At the HSE06 level, the (11-20) surface of In3AlSb4 (space group P3m1) (11.3 Å film) shows a calculated band gap of 1.43 eV.
According to r2SCAN, the Pb₂SeTe (100) surface (space group P4/nmm, no. 129) (8.9-Å-thick slab) has a calculated band gap of 1.09 eV. Measurements on bulk PbSe0.5Te0.5 (alloy, Fm-3m) find a band gap of 0.3 eV (300 K, optical gap).
At the HSE06 level, the (100) surface of Cu2ZnO3 (space group Pmmn) (7.8 Å film) shows a calculated band gap of 0.52 eV.
At the HSE12s level, the GaCdSbTe (112̄0) surface (space group R3m, no. 160) (4.4-Å-thick slab) shows a calculated band gap of 2.22 eV.
According to PBEsol, a (110)-cut slab of ZnSrBa₂ (~8 Å thick, outermost Ba replaced by La) has a calculated band gap of 0.00 eV.
At the HISS level, MgCaSrAsSb (space group Cmc2₁, no. 36) shows a calculated band gap of 1.84 eV.
According to PBEsol, the (010) surface of LaSc2Ga4 (space group Immm) (8.3 Å film) has a calculated band gap of 0.00 eV.
According to HSEsol, the Hg₃CdMgS₅ (112̄0) surface (space group R3m, no. 160) (6.2-Å-thick slab) has a calculated band gap of 2.20 eV.
At the rVV10 level, Al₄Co₃Pt (space group Im3̄m, no. 229) shows a calculated band gap of 0.00 eV.
At the HSE06 level, IrSbTe (space group Pca2₁, no. 29) shows a calculated band gap of 1.10 eV.
According to PBEsol+DMFT, the MnBaF₄ (010) surface (space group Cmc2₁, no. 36) (7.5-Å-thick slab) (remark: not the ground state) has a calculated band gap of 6.42 eV.
According to PBEsol+D3(BJ), a two-dimensional crystal of BiSb₃Se₄Te₂ (space group Cm, no. 8) (3-layer stack) has a calculated band gap of 0.50 eV.
According to HSE12s, the (001) surface of Ba5P4 (space group Cmce) (8.3 Å film) has a calculated band gap of 1.20 eV.
At the WC level, the Lu₂Ba₃O₆ (101) surface (space group I4/mmm, no. 139) (8.4-Å-thick slab) shows a calculated band gap of 2.96 eV.
According to LDA, the (010) surface of Ag2SiSeTe2 (space group Cmc21) (11.1 Å film) has a calculated band gap of 0.76 eV.
According to PBEsol, Zn₄Hg₂Cd₂SeS₇ (space group Pm, no. 6) has a calculated band gap of 0.64 eV.